First-principles data

## Cd2ZnTe3 (Cmc21)
PBEsol results
V/N: 32.0 Å3/atom

## trigonal Mg2 N2 Zr1 (P-3m1)
PET-OMAD-S (machine-learned potential) results
remark: without LO-TO splitting
highest optical phonon frequency at Γ: 454 cm-1

## hexagonal Bi1 F1 Te1 (P63mc)
r2SCAN results
wavenumber of the lowest-lying optical phonon at the Brillouin zone centre (negative if imaginary): 10.26 cm-1

## 4Hb-TaS2
rVV10 results
electronic density of states near the Fermi level (within about 0.4 eV): 0.548 states/eV per atom

## hexagonal C1 N2 Sn1 (P63/mmc)
r2SCAN results
electronic density of states near the Fermi level (within about 0.2 eV): 0.038 states/eV per atom

## orthorhombic In2 O8 Sb1 W1 (Cmmm)
PET-MAD-S 1.6 (machine-learned potential) results
remark: without LO-TO splitting
highest optical phonon frequency at Γ: 791 cm-1

## orthorhombic C2 Hf3 N2 Ti1 (Pmm2), in the Hf3ZrC2N2 lattice
r2SCAN results
λe-ph: 0.424
electron mean free path (EMFP) at 300 K: 7.247 nm

## triclinic As1 Ba6 In4 P7 (P1)
r²SCAN+D4 results
V/N: 30.3 Å3/atom

## CdHfN2 (R-3m)
PBEsol results
remark: without LO-TO splitting
highest optical phonon frequency at Γ: 736 cm-1

## orthorhombic Fe3 V5 (Cmmm)
r2SCAN results
remark: doubtful
formation enthalpy: -0.08 eV/atom

## cubic As1 I1 Li6 O5 (F-43m)
PBEsol results
remark: without LO-TO splitting
highest optical phonon frequency at Γ: 787 cm-1

## tetragonal Au1 Ba1 Si3 (I4mm)
MACE-MPA-0 (machine-learned potential) results
bulk modulus K: 73 GPa

## rhombohedral Ga1 Sc1 Se1 Te2 (R-3m)
optPBE-vdW results
V/N: 28.1 Å3/atom

## trigonal Au2 Bi1 Cu1 In1 (P3m1)
rev-vdW-DF2 results
electronic density of states near the Fermi level (within about 0.2 eV): 0.348 states/eV per atom

## ZnHfN2 (I41/amd)
HSE12s results
calculated Eg^dir: 2.906 eV

## monoclinic Li2 O3 Pt1 (C2/m)
r2SCAN results
lattice constant a: 5.194 Å
lattice parameter b: 8.987 Å
unit-cell edge length c: 5.071 Å
mass density: 7.673 g/cm^3
mean nearest-neighbour distance: 2.055 Å
∠(a, c) of the conventional cell: 110.0 deg
experiment: a = 5.184 Å (on the paper's own axes)

## tetragonal Au1 Ta1 (P4/nmm)
r2SCAN results
V/N: 17.5 Å3/atom

## TiMoSe4 (P-6m2)
BEEF-vdW results
formation enthalpy: -0.79 eV/atom

## CaZrCo2 (P4/mmm)
r2SCAN results
mass density: 5.734 g/cm^3
mean nearest-neighbour distance: 2.784 Å
lattice constant a: 3.255 Å
unit-cell edge length c: 6.812 Å
⟨dNN⟩ (Co site, 13-fold coordination): 2.985 Å

## monoclinic Cl6 Mg1 Zn2 (C2/m)
PET-OMat-S+D3(BJ) (machine-learned potential) results
remark: without LO-TO splitting
highest optical phonon frequency at Γ: 331 cm-1

## tetragonal Ba1 Pd1 Si1 Zn2 (I4mm), strained +4.5% in shear between [110] and [001]
HISS results
electronic density of states near the Fermi level (within about 0.2 eV): 0.372 states/eV per atom
strain energy: 3.890 meV atom⁻¹
tangential stress: 1.472 GPa

## rhombohedral P1 Sc1 Se1 Zr1 (R3m)
rev-vdW-DF2 results
electronic density of states near the Fermi level (within about 0.2 eV): 0.302 states/eV per atom
average electron speed at the Fermi level: 3.220 10⁵ m/s

## La2Pd2GeAs (P-6m2)
r2SCAN results
V/N: 22.8 Å3/atom

## tetragonal B1 Cu1 Mg1 Rh2 (P4/mmm)
AM05 results
wavenumber of the lowest-lying optical phonon at the Brillouin zone centre (negative if imaginary): 76.86 cm-1

## Cu2TeI6 (R-3)
vdW-DF2 results
V/N: 40.3 Å3/atom

## trigonal Al2 Ca2 Se5 (P-3m1)
HSE06+D3 results
calculated Eg^dir: 1.709 eV

## TaWS4 (P-6m2)
r²SCAN+D3(BJ) results
mass density: 7.357 g/cm^3
mean nearest-neighbour distance: 2.434 Å
lattice constant a: 3.246 Å
unit-cell edge length c: 12.19 Å
⟨dNN⟩ (Ta site, 6-fold coordination): 2.448 Å

## Sn5Si2C (P3m1)
HSE06 results
remark: without LO-TO splitting
highest optical phonon frequency at Γ: 704 cm-1

## cubic Ge3 P4 (P-43m), in the Si3P4 lattice
HSE06 results
calculated E_gap: 0.46 eV

## tetragonal Ag1 Au1 Sn1 (I4mm)
r²SCAN+rVV10 results
calculated E_gap: 0.00 eV

## tetragonal Pd1 Sr1 Te1 (I41md)
PBEsol results
remark: without LO-TO splitting
highest optical phonon frequency at Γ: 183 cm-1

## monoclinic Au1 Br1 Cl1 I1 Na4 (P2/m), -0.8% axial strain in the [001] direction
LDA results
strain energy: 0.119 meV atom⁻¹
uniaxial stress (tension positive): -0.195 GPa